## Eu₃CoO₄ in Pm-3m
PBE results
magnetic moment per atom: 2.8 μB per atom

## GdRu₂ in Fd-3m
WC results
magnetic moment per atom: 2.2 μB per atom
expt.: GdRu2 (MgZn2 type, P63/mmc): saturation moment per atom 2.1 μB (0 K)

## CoNiCu in I4mm, +2% biaxial strain in the (100) plane, other dimensions held
PBEsol results
magnetic moment per atom: 0.7 μB per atom

## CoPdGe in P4/nmm
MS2 results
magnetic moment per atom: 0.3 μB per atom

## Mn3Ru3Sn2 in P4mm
PBE results
magnetic moment per atom: 1.0 μB per atom

## Mn₂PI in P-6m2
PW91 results
remark: not the ground state
magnetic moment per atom: 2.1 μB per atom

## SrFeCO2 in P4/mmm, -0.75% uniaxial strain along [001]
PBE results
magnetic moment per atom: 0.3 μB per atom

## SrPbRu₂O₆ in Imm2
WC results
magnetic moment per atom: 0.3 μB per atom

## EuCd₃Zn₈ in I4₁/amd
PBE+U results
magnetic moment per atom: 0.0 μB per atom

## Ca2CrAs2O9 in P21/m
r²SCAN results
magnetic moment per atom: 0.1 μB per atom

## CrCl3, sheet
revTPSS results
magnetic moment per atom: 0.0 μB per atom

## Fe₃Ni₃AlSb in Amm2, +0.75% biaxial strain in the (001) plane
AM05 results
magnetic moment per atom: 0.8 μB per atom

## EuMn₂P₂ in P-3m1
PBEsol results
magnetic moment per atom: 2.1 μB per atom

## MnSiSb₂ in P3m1
LDA results
magnetic moment per atom: 0.8 μB per atom

## K₂MoCl₆ in Fm-3m, +2.25% biaxial strain in the (111) plane, other dimensions held
PBE results
magnetic moment per atom: 0.2 μB per atom

## Fe₃Pt₂Pd₃Ni₄ in P2/m
r²SCAN results
magnetic moment per atom: 1.2 μB per atom

## KLaCr2O6 in P4/mmm, at 4 GPa
PBEsol results
magnetic moment per atom: 0.4 μB per atom

## Li₂MnV₃O₈ in R3m, at 2 GPa
PBE results
magnetic moment per atom: 0.6 μB per atom

## NaCrSe2 in R-3m, +4.5% shear strain between [0001] and [1-100]
PBEsol results
magnetic moment per atom: 0.8 μB per atom
expt.: unstrained NaCrSe2 (R-3m): saturation moment per atom 0.75 μB (single crystal, in a saturating field, 2 K, SQUID magnetometry)

## MnCo₇ in P4/mmm, -2.4% biaxial strain in the (001) plane
PBEsol results
magnetic moment per atom: 1.2 μB per atom

## YMn₆Ge₆ in P6/mmm
PBE results
magnetic moment per atom: 0.0 μB per atom

## Fe7Ni in Im-3m, +3% uniaxial strain along [110], other dimensions held
PBE results
magnetic moment per atom: 2.3 μB per atom

## BiMnO₃ in P4mm
LDA results
magnetic moment per atom: 0.8 μB per atom
expt.: BiMnO3 (monoclinic distorted perovskite, C2/c): saturation moment per atom 0.72 μB (ceramic, 5 K, magnetometry)

## CrNbO₄ in Cmmm, +2.25% uniaxial strain along [010], other dimensions held
r²SCAN results
magnetic moment per atom: 0.5 μB per atom